DFT results

Calculations on ε-Cu<sub>3</sub>Sn (space group Pmmn, orthorhombic) with PBEsol yield a formation enthalpy of -0.02 eV atom⁻¹. Measurements on it find a formation enthalpy of -32.8 kJ/mol (orthorhombic Cu3Ti type).
Calculations on Sr<sub>4</sub>AgAuO<sub>4</sub>F<sub>2</sub> (space group C2/m, monoclinic) with rev-vdW-DF2 (remark: doubtful: it includes the strain energy of another functional's geometry) yield a formation enthalpy of -2.51 eV atom⁻¹.
Calculations on ZrTaSeTe<sub>3</sub> (space group P3m1, trigonal) with M06-SX yield a calculated band gap of 0.00 eV.
With CHGNet 0.3.0 (machine-learned potential), we obtain for ordered Mg<sub>0.5</sub>Zn<sub>0.5</sub>S (space group P3m1, trigonal) (1/1 superlattice) a bulk modulus B of 52 GPa.
Calculations on SrCaGe2N2 (space group P21/m) (2 + 2 superlattice) with HSE06 yield an electronic DOS in a window of about ±0.4 eV centered on the Fermi energy of 0.157 states/eV per atom.
With LDA, we obtain for NdPt<sub>2</sub>Ge<sub>2</sub> (space group I4/mmm, tetragonal) an electronic DOS in a window of about ±0.4 eV centered on the Fermi energy of 2.355 states/eV per atom, a spin polarization P close to the Fermi level of 70.27 % and a largest local magnetic moment (spin contribution) of 3.278 μ_B.
Calculations on OsMnSn<sub>4</sub> (space group I422, tetragonal) with SevenNet-0 (machine-learned potential) yield a bulk modulus B of 74 GPa.
With mBEEF, we obtain for Ca2Pb2AsP (space group P4mm) a volume per atom of 28.3 Å3/atom.
With r2SCAN, we obtain for TaNbMn2Ni4 (space group P4/mmm) (1 + 1 superlattice) a reflectivity at 589 nm of 54.49 %, a refractive index n (λ = 589 nm) of 4.274, a k at 589 nm of 3.122, a refractive index n (λ = 193 nm) of 0.927 and a k at 193 nm of 2.382.
With PET-OMat-S (machine-learned potential), we obtain for Cs<sub>2</sub>LaScCd<sub>2</sub>S<sub>6</sub> (space group C2/m, monoclinic) (1/1 superlattice) a volume per atom of 29.8 Å3/atom.
With PBEsol, we obtain for MnPtNi<sub>2</sub> (space group I-4m2, tetragonal) (remark: not the ground state) an electronic DOS in a window of about ±0.4 eV centered on the Fermi energy of 1.435 states/eV per atom, a spin polarization P close to the Fermi level of 31.67 % and a largest local magnetic moment (spin contribution) of 2.918 μ_B.
Calculations on TiIrRh (space group P2/m, monoclinic) (1/1 superlattice) with vdW-DF2 yield an electronic DOS in a window of about ±0.4 eV centered on the Fermi energy of 0.716 states/eV per atom.
With r²SCAN+D3(BJ), we obtain for Na2SrCaSb2 (space group P-4m2) (1 + 1 superlattice) a volume per atom of 34.5 Å3/atom.
With MS-PBEl, we obtain for SrPt2Sb2 (space group P4/nmm) an electronic DOS in a window of about ±0.4 eV centered on the Fermi energy of 0.479 states/eV per atom.
Calculations on ScCu2 (space group Imma) with HSE06 yield a volume per atom of 15.8 Å3/atom.
Calculations on ordered In<sub>0.5</sub>Ga<sub>0.25</sub>Al<sub>0.25</sub>Sb<sub>0.5</sub>As<sub>0.5</sub> (space group Cm, monoclinic) (2/2 superlattice) with PBEsol yield a formation enthalpy of -0.16 eV atom⁻¹.
With SG4, we obtain for K2AlInSb2 (space group P2/m) (2 + 2 superlattice) (remark: doubtful: it includes the strain energy of another functional's geometry) a formation enthalpy of -0.24 eV atom⁻¹.
With v2-sregTM, we obtain for IrPtAl2 (space group R-3m) (4 + 4 superlattice) an electronic DOS in a window of about ±0.4 eV centered on the Fermi energy of 0.356 states/eV per atom.
With r2SCAN, we obtain for NbMoCN (space group P-6m2) (4 + 4 superlattice) a calculated density of 8.288 g cm⁻³, an average nearest-neighbor distance ⟨d<sub>NN</sub>⟩ of 2.208 Å, an a-axis length of 2.949 Å, a cell parameter along the c axis of 22.86 Å, a mean separation ⟨d⟩ between nitrogen and its 6 closest neighbors of 2.220 Å and a mean separation ⟨d⟩ between carbon and its 6 closest neighbors of 2.226 Å.
With PBEsol, we obtain for KEuO<sub>2</sub> (space group R-3m, rhombohedral) a magnetic moment per atom of 1.50 μB/atom.
Calculations on Zr<sub>6</sub>CdIn (space group Pm-3, cubic) (1/1 superlattice) with HSE12 yield a calculated band gap of 0.00 eV.
With PBEsol, we obtain for IrCd4 (space group Ccce) a volume per atom of 23.2 Å3/atom.
Calculations on Mo2W2Ir2PtAg (space group Pmm2) (1 + 1 superlattice) with SevenNet-0 (machine-learned potential) yield a formation enthalpy of -0.15 eV atom⁻¹.
Calculations on CaMg<sub>2</sub>Sb<sub>2</sub> (space group I4/mmm, tetragonal) with r2SCAN yield a calculated density of 3.922 g cm⁻³, an average nearest-neighbor distance ⟨d<sub>NN</sub>⟩ of 3.009 Å, an a-axis length of 4.411 Å, a cell parameter along the c axis of 14.46 Å and a mean separation ⟨d⟩ between calcium and its 8 closest neighbors of 3.596 Å. In the lab, CaMg2Sb2 (Al2CaSi2 type, P-3m1) shows a density of 3.95 g/cm³ (direct density measurement).
With PBEsol, we obtain for Na<sub>2</sub>SrSeS (space group P-3m1, trigonal) (2/2 superlattice) a formation enthalpy of -1.46 eV atom⁻¹.
With HSE12s, we obtain for Hf<sub>3</sub>Zr<sub>3</sub>PtPd (space group R3, rhombohedral) (1/1 superlattice) an electronic DOS in a window of about ±0.4 eV centered on the Fermi energy of 0.852 states/eV per atom.
Calculations on zinc-blende ScN with SevenNet-0 (machine-learned potential) yield a bulk modulus B of 150 GPa. Experimentally, ScN (Fm-3m) has a bulk modulus of 221 GPa (powder, synchrotron XRD in a diamond anvil cell to 53.9 GPa).
Calculations on Nb<sub>2</sub>V<sub>2</sub>PdIn (space group Cmmm, orthorhombic) (1/1 superlattice) with PBEsol yield an electronic DOS in a window of about ±0.4 eV centered on the Fermi energy of 0.866 states/eV per atom.
Calculations on PtAuIn<sub>3</sub> (space group P2/m, monoclinic) (1/1 superlattice) with LAK (remark: doubtful: it includes the strain energy of another functional's geometry) yield a formation enthalpy of -0.37 eV atom⁻¹.
Calculations on CuAgSc<sub>2</sub>S<sub>4</sub> (space group P222<sub>1</sub>, orthorhombic) (2/2 superlattice) with r2SCAN yield a formation enthalpy of -1.32 eV atom⁻¹.
With HSE06, we obtain for CoNiIr<sub>4</sub>Si<sub>4</sub> (space group P-3m1, trigonal) (1/1 superlattice) a formation enthalpy of -0.66 eV atom⁻¹.
With r2SCAN, we obtain for Ce2O3 (space group P-3m1) a calculated band gap of 0.00 eV. Experimentally, it has a band gap of 2.4 eV.